Task: estimate the PBE0 result for Ba1 Ga4 Se7 (Pc).
Answer: volume 27.2 Å³/atom
When it is measured, the volume is 26.01 Å³/atom (93 K, diffraction).

Q: What does BLYP give for In1 Li1 S2 (Pna2_1)?
A: The volume is 24.6 Å³/atom.
Experimentally, it has a volume of 22.43 Å³/atom (diffraction).

Task: estimate the BEEF-vdW result for farringtonite Mg3(PO4)2 (P2_1/c).
Answer: volume 12.8 Å³/atom
Measurements on it find a volume of 12.18 Å³/atom (diffraction).

Task: estimate the HSE06 result for Cl7 Nb3 Se5 (P2_1/m) (remark: it relaxed far from the starting structure).
Answer: volume 31.0 Å³/atom
When Cl7 Nb3 Se5 (P21/m) is measured, the volume is 24.81 Å³/atom (diffraction).

Task: estimate the r2SCAN result for tolbachite (CuCl2).
Answer: volume 22.8 Å³/atom
In the lab, CuCl2 (C2/m) shows a volume of 21.92 Å³/atom (diffraction).

Task: estimate the optB88-vdW result for ZnWO4 (P2/c).
Answer: volume 11.2 Å³/atom
In the lab, it shows a volume of 11.03 Å³/atom (diffraction).

Q: What does optB88-vdW give for Cr (Im-3m)?
A: The volume is 11.7 Å³/atom.
Measurements on Cr (Im-3m) find a volume of 11.99 Å³/atom (diffraction).

Q: What does BEEF-vdW give for Bi2 I4 O13 (P2_12_12_1)?
A: The volume is 17.2 Å³/atom.
In experiments on Bi2 I4 O13 (P212121), the volume is 15.62 Å³/atom (163 K, diffraction).